Calculated properties

formula & symmetry & theory & atomic volume [Å^3/atom] & experiment \\
\hline
PbSnO3 & R3c & LDA & 13 & PbSnO3 (Fd-3m): volume = 15.39 Å³/atom (diffraction) \\